Within RPA@r²SCAN, CVMo (P3m1) (1 + 1 superlattice) is found to have an enthalpy of formation of -0.33 eV/atom.
Within mBEEF, Cr₃Fe₃N₂ (P321) (1/1 superlattice) (remark: doubtful: it includes the strain energy of another functional's geometry) is found to have an enthalpy of formation of 0.09 eV/atom.
TaNiP (Pnma) was studied in r²SCAN, where its enthalpy of formation equals -0.80 eV/atom.
Ag3Sn (I4/mmm) was studied in PET-OMat-S (machine-learned potential), where its enthalpy of formation equals -0.01 eV/atom. Experimentally, Ag3Sn (Pmmn) has a formation enthalpy of -18.76 kJ/mol (298.15 K, solid-state EMF at 327-427 K).
Ag2AlGaO4 (R-3m) (1 + 1 superlattice) was studied in GGA-PBEsol, where its elastic stiffness coefficient c44 equals 18.17 GPa and its polycrystalline Poisson's ratio ν (Hill average) equals 0.346.
Within r²SCAN+D3(BJ)-ATM, Pt3Mg2In (P4/mmm) is found to have a volume of 16.2 Å³/atom.
ordered Cd₀.₅Hg₀.₅Se (P4/nmm) (4/4 superlattice) was studied in GGA-PBEsol, where its volume equals 22.6 Å³/atom.
A freestanding sheet of CaMgSbI (parallel-stacked bilayer, I on top of Sb) was studied in LDA, where its electron affinity χ equals 3.96 eV.
Within HSE, Au₃InBiSb (Cmmm) (1/1 superlattice) is found to have a mean density of states in a window of roughly ±0.4 eV centred on E_F of 0.388 states/eV per atom.
Within PET-OMAD-S (machine-learned potential), BaCaSeTe (P21/m) is found to have an enthalpy of formation of -1.84 eV/atom.
rock salt CaO (Fm3̄m) was studied in GGA-PBEsol, where its volume equals 13.6 Å³/atom. Experimentally, it has a volume of 13.97 Å³/atom (293 K, diffraction).
Within vdW-DF, ordered Hf₀.₅Zr₀.₅N (P6₃/mmc) is found to have a mean density of states in a window of roughly ±0.4 eV centred on E_F of 0.122 states/eV per atom.